First-principles data

Q: What does PET-OMat-S (machine-learned potential) give for β1-NiZn in P4/mmm, tetragonal (uniaxial strain ∥ [100]: +1.5%)?
A: The volume is 12.1 Å³ per atom.
As measured, unstrained NiZn (P4/mmm) has a volume of 12.19 Å³/atom (diffraction).

Q: What does DFT-PBEsol give for Sr2NbTiO6 in P4/mmm, tetragonal (uniaxial strain ∥ [001]: +1%)?
A: The volume is 12.7 Å³ per atom.